Simulation summary

Hf5TiIn2 (C222)
functional: r²SCAN
volume: 21.2 Å³ per atom

tetragonal Mg$_{3}$PtAu$_{2}$ (P4/mmm)
functional: MS-PBEl
volume: 16.8 Å³ per atom

Pb2ZnSn3S6 (C2/m)
functional: SevenNet-l3i5 (machine-learned potential)
volume: 25.4 Å³ per atom

monoclinic TaNb$_{2}$W$_{3}$ (P2/m)
functional: r²SCAN+SOC
volume: 16.8 Å³ per atom

Cu2CdSiTe2S2 (Fmm2)
functional: GGA-PBEsol
volume: 22.7 Å³ per atom

rhombohedral gallia (R-3), P = 9 GPa
functional: rMS-RPBEl
volume: 9.9 Å³ per atom
expt.: Ga2O3 (C2/m) at ambient pressure: volume = 10.44 Å³/atom (273 K, diffraction)

InTaSe4 (P2/c), -1% uniaxial strain along [100]
functional: GGA-PBEsol
volume: 24.0 Å³ per atom

tetragonal Ba$_{2}$LuO$_{3}$Cl (P4/nmm)
functional: MACE-MPA-0 (machine-learned potential)
volume: 20.6 Å³ per atom